DFT-r2SCAN gives Hf2 N2 O1 [C2/m] a unit-cell parameter a of 13.59 angstrom, a lattice constant b of 3.239 angstrom, a unit cell dimension c of 8.124 angstrom and a β angle of the conventional unit cell of 100.4 degrees.
DFT-r2SCAN gives a ruthenium atom occupying an iridium lattice site (next to 8 Ir and 4 Ni) in Ir3 Ni4 [I4/mmm] (1 out of 15) a unit-cell parameter a of 2.667 angstrom, a unit cell dimension c of 23.89 angstrom, a mean distance between the dopant and its 12 nearest neighbours of 2.627 angstrom and a change in average atomic volume of -0.153 %.
DFT-r2SCAN gives Mn substituting for V (next to 8 V) in V7Ru [Im-3m] (1 in 28) a unit-cell parameter a of 5.935 angstrom, a mean distance between the dopant and its 8 nearest neighbours of 2.531 angstrom and a change in average atomic volume of -0.789 %.
DFT-PBEsol gives Sr substituting for Np in NpSi3 [P4/mmm] (1 in 8) a unit-cell parameter a of 3.999 angstrom, a unit cell dimension c of 3.961 angstrom, a mean distance between the dopant and its 12 nearest neighbours of 2.867 angstrom and a change in average atomic volume of 1.982 %.
DFT-r2SCAN gives Pb6 S5 Te1 [P2/m] a unit-cell parameter a of 7.432 angstrom, a lattice constant b of 4.294 angstrom and a unit cell dimension c of 10.52 angstrom.
DFT-r2SCAN gives a strontium atom occupying a lanthanum lattice site in As2 La1 Mg2 [P-3m1] (1 out of 9) a unit-cell parameter a of 4.380 angstrom, a unit cell dimension c of 7.286 angstrom, a mean distance between the dopant and its 6 nearest neighbours of 3.177 angstrom and a change in average atomic volume of 0.405 %.
r2SCAN+D3(BJ) gives ordered HfS0.75Se1.25 [P3m1] a unit-cell parameter a of 3.709 angstrom and a unit cell dimension c of 24.32 angstrom.
DFT-PBEsol gives C1 Cr1 Mo1 N1 [P3m1] a unit-cell parameter a of 2.782 angstrom, a unit cell dimension c of 5.399 angstrom, a ρ_calc of 7.983 g/cm3, a mean nearest-neighbour distance of 2.066 angstrom and a minimum interatomic distance of 2.030 angstrom.
DFT-r2SCAN gives Y3PdZn3Ge2 [P31m] a unit-cell parameter a of 6.941 angstrom and a unit cell dimension c of 4.220 angstrom.
DFT-r2SCAN predicts that an indium atom occupying a mercury lattice site (site 1 of 3) in Hg5 Te7 Zn2 [F222] (1 out of 10) has a unit-cell parameter a of 6.454 angstrom, a lattice constant b of 6.454 angstrom, a unit cell dimension c of 45.55 angstrom, a mean distance between the dopant and its 4 nearest neighbours of 2.855 angstrom and a change in average atomic volume of 1.272 %.
DFT-r2SCAN predicts that Au2 Cu1 Ta1 [P4/mmm] has a unit-cell parameter a of 2.933 angstrom, a unit cell dimension c of 7.391 angstrom, a ρ_calc of 16.67 g/cm3, a mean nearest-neighbour distance of 2.735 angstrom and a minimum interatomic distance of 2.690 angstrom.
DFT-r2SCAN gives a bismuth atom occupying an antimony lattice site (site 1 of 2) in Sb5 Ti11 [C2] (1 out of 10) a unit-cell parameter a of 11.81 angstrom, a lattice constant b of 10.52 angstrom, a unit cell dimension c of 5.363 angstrom, a mean distance between the dopant and its 10 nearest neighbours of 2.868 angstrom and a change in average atomic volume of 0.731 %.
r2SCAN+D3(BJ) predicts that a nitrogen atom occupying a sulfur lattice site (site 2 of 3) in ordered GaTe0.625S0.375 [P3m1] (1 out of 9) has a unit-cell parameter a of 3.877 angstrom, a unit cell dimension c of 32.27 angstrom, a mean distance between the dopant and its 3 nearest neighbours of 1.966 angstrom and a change in average atomic volume of -2.714 %.
DFT-r2SCAN predicts that ordered Hg0.125Zn0.875S0.5Te0.5 [P3m1] has a unit-cell parameter a of 4.100 angstrom and a unit cell dimension c of 27.14 angstrom.
DFT-r2SCAN predicts that Bi1 S4 Sc1 Tl2 [P2/m] has a unit-cell parameter a of 6.911 angstrom, a lattice constant b of 3.947 angstrom and a unit cell dimension c of 7.769 angstrom.
DFT-r2SCAN predicts that an arsenic atom occupying a nitrogen lattice site in Mo1 N1 Ta1 [P4/nmm] (6.25% As-doped) has a unit-cell parameter a of 3.108 angstrom, a unit cell dimension c of 7.866 angstrom, a mean distance between the dopant and its 6 nearest neighbours of 2.423 angstrom and a change in average atomic volume of 2.666 %.
DFT-r2SCAN predicts that a silicon atom occupying an antimony lattice site (site 2 of 3) in ordered GaP0.25Sb0.75 [R3m] (1 out of 12) has a unit-cell parameter a of 4.184 angstrom, a unit cell dimension c of 41.31 angstrom, a mean distance between the dopant and its 4 nearest neighbours of 2.401 angstrom and a change in average atomic volume of -2.017 %.
DFT-r2SCAN gives Pt2 Sb3 Sn1 [Pm] a unit-cell parameter a of 5.367 angstrom, a lattice constant b of 4.005 angstrom, a unit cell dimension c of 6.606 angstrom and a β angle of the conventional unit cell of 90.88 degrees.
DFT-r2SCAN gives Nb1 Sn4 Ti1 [I4/mcm] a unit-cell parameter a of 6.946 angstrom and a unit cell dimension c of 11.27 angstrom.
DFT-HSE06 gives Pb substituting for Tl in RbTlI2 [R3m] (1 in 7) a unit-cell parameter a of 5.107 angstrom, a unit cell dimension c of 25.71 angstrom, a mean distance between the dopant and its 6 nearest neighbours of 3.535 angstrom and a change in average atomic volume of 0.169 %.
DFT-HSE06 predicts that Cu2 Mg1 Se4 Si1 [Pmn2_1] has a unit-cell parameter a of 7.984 angstrom, a lattice constant b of 6.835 angstrom and a unit cell dimension c of 6.538 angstrom. In the lab, Cu2 Mg1 Se4 Si1 (Pmn21) shows a = 7.953, b = 6.797, c = 6.507 Å (single crystal, 293 K, single-crystal X-ray diffraction, on the paper's own axes).
DFT-r2SCAN gives Ni5Si [Pmmn] a unit-cell parameter a of 3.485 angstrom, a lattice constant b of 7.345 angstrom and a unit cell dimension c of 4.895 angstrom.
DFT-r2SCAN predicts that As substituting for Sb in AgCuSb [P4/nmm] (1 in 8) has a unit-cell parameter a of 4.198 angstrom, a unit cell dimension c of 6.314 angstrom, a mean distance between the dopant and its 9 nearest neighbours of 2.748 angstrom and a change in average atomic volume of -1.436 %.
DFT-r2SCAN gives V substituting for Mo in Ta2WMo [Fm-3m] (1 in 8) a unit-cell parameter a of 6.436 angstrom, a mean distance between the dopant and its 8 nearest neighbours of 2.790 angstrom and a change in average atomic volume of -0.281 %.
r2SCAN+rVV10 gives an antimony atom occupying a molybdenum lattice site in ordered W0.5Mo0.5S0.5Se1.5 [P-6m2] (1 out of 6) a unit-cell parameter a of 3.304 angstrom, a unit cell dimension c of 25.91 angstrom, a mean distance between the dopant and its 6 nearest neighbours of 2.703 angstrom and a change in average atomic volume of 2.161 %.
DFT-r2SCAN gives Au substituting for Sn (next to 3 S and 3 Se) in Pb3Sn3S4Se2 [P-1] (1 in 9) (remark: doubtful: the cells may differ in a second way, such as a distortion that only some of them made, so their differences needn't come from the stated change) a unit-cell parameter a of 4.231 angstrom, a lattice constant b of 8.520 angstrom, a unit cell dimension c of 9.412 angstrom, a mean distance between the dopant and its 6 nearest neighbours of 3.030 angstrom and a change in average atomic volume of 1.426 %.
DFT-r2SCAN predicts that Au5Cu [P-62m] has a unit-cell parameter a of 4.957 angstrom, a unit cell dimension c of 4.709 angstrom, a ρ_calc of 17.37 g/cm3, a mean nearest-neighbour distance of 2.828 angstrom and a minimum interatomic distance of 2.796 angstrom.
DFT-r2SCAN predicts that Hf6 P1 Si2 [P-62m] has a unit-cell parameter a of 7.206 angstrom, a unit cell dimension c of 3.692 angstrom, a ρ_calc of 11.59 g/cm3, a mean nearest-neighbour distance of 2.718 angstrom and a minimum interatomic distance of 2.602 angstrom.
DFT-r2SCAN gives a tin atom occupying a vanadium lattice site in rutile vanadium dioxide [P4_2/mnm] (1 out of 8) a unit-cell parameter a of 4.552 angstrom, a unit cell dimension c of 2.905 angstrom, a mean distance between the dopant and its 6 nearest neighbours of 2.045 angstrom and a change in average atomic volume of 3.209 %.
DFT-r2SCAN gives HfCu4Al [F-43m] a unit-cell parameter a of 6.881 angstrom.
DFT-r2SCAN predicts that Si8 Ti3 W1 [C222] has a unit-cell parameter a of 8.202 angstrom, a lattice constant b of 8.505 angstrom and a unit cell dimension c of 4.730 angstrom.
DFT-r2SCAN predicts that Ag1 Au3 [P6_3/mmc] has a unit-cell parameter a of 5.772 angstrom, a unit cell dimension c of 4.862 angstrom, a ρ_calc of 16.54 g/cm3, a mean nearest-neighbour distance of 2.881 angstrom and a minimum interatomic distance of 2.880 angstrom.